| compound | symmetry | system | experiment | method | result |
|---|---|---|---|---|---|
| rhombohedral CoZrBr₆ | No. 146 | - | - | r²SCAN+U | ΔE_f -1.27 eV/atom |
| hexagonal Nb₂PdB₆ | No. 191 | - | - | DFT (r2SCAN) | net magnetization 0.00 μB/atom |
| triclinic As₄TeSe₅ | No. 2 | - | - | r²SCAN+rVV10 | average volume per atom 27.0 Å^3/atom |
| LiYPd2 | Fm-3m | - | - | DFT (PBE) | density 6.94 g cm⁻³; cohesive energy of the solid 3.98 eV/atom; D(E_F) 0.42 per eV per atom |
| Ba2AlTaO6 | Fm-3m | - | - | DFT (PBE) | ΔE_f -2.99 eV/atom |
| monoclinic Li₁₄Si₃O₁₃ | No. 5 | - | - | DFT (r2SCAN) | average volume per atom 9.0 Å^3/atom |
| hexagonal Hf₃Rh₃Ge₂Sb | No. 189 | - | - | DFT (r2SCAN) | average volume per atom 17.2 Å^3/atom |
| orthorhombic YNiIr₂Si₂ | No. 74 | - | - | DFT (r2SCAN) | average volume per atom 15.1 Å^3/atom |
| monoclinic AgFeCrO₅ | No. 15 | - | - | r²SCAN+rVV10 | average volume per atom 11.9 Å^3/atom |
| LaCo2Pt3 | Pmma | - | - | DFT (r2SCAN) | average volume per atom 17.5 Å^3/atom |
| B1 lithium chloride | - | - | volume 17.00 Å³/atom (diffraction) | hybrid DFT (HSE06) | average volume per atom 16.7 Å^3/atom |
| trigonal HfZr₂Ir₃Sb₃ | No. 156 | - | - | DFT (r2SCAN) | ΔE_f -1.09 eV/atom |
| monoclinic In₂ThBr₆ | No. 15 | - | - | r²SCAN+rVV10 | calculated band gap 2.91 eV |
| monoclinic TlMn₃O₆ | No. 12 | - | - | r²SCAN+rVV10 | bulk modulus K 68 GPa |
| CoZnAl2 | P4/mmm | - | - | DFT (r2SCAN) | ΔE_f -0.22 eV/atom |
| cubic Nb₁₃Sb₃ | No. 202 | - | - | DFT (PBE) | average volume per atom 18.6 Å^3/atom |
| rhombohedral LiVMoCl₆ | No. 146 | - | - | r²SCAN+U | net magnetization 0.67 μB/atom |
| Ca2Ge2F | C2/m | - | - | DFT (r2SCAN) | net magnetization 0.00 μB/atom |
| hexagonal LaAuSn | No. 194 | - | - | DFT (r2SCAN) | density 9.34 g cm⁻³; energy above the convex hull of competing phases 28 meV atom⁻¹; cohesive energy of the solid 4.47 eV/atom; D(E_F) 0.42 per eV per atom |
| hexagonal TaMn₂ | No. 194 | no spin | - | DFT (r2SCAN) | bulk modulus K 280 GPa |
| cubic dicalcium nitride hydride (Ca₂NH) | No. 227 | - | - | DFT (PBE) | ΔE_f -0.79 eV/atom |
| graphitic BC₃ | No. 194 | - | - | r²SCAN+rVV10 | density 1.94 g cm⁻³; energy above the convex hull of competing phases 236 meV atom⁻¹; cohesive energy of the solid 7.16 eV/atom |
| CrO(SO4) | C2/c | - | - | r²SCAN+rVV10 | average volume per atom 11.2 Å^3/atom |
| triclinic (Se₆S₂)(SeCl₂)₂ | No. 1 | - | - | r²SCAN+rVV10 | ΔE_f -0.13 eV/atom |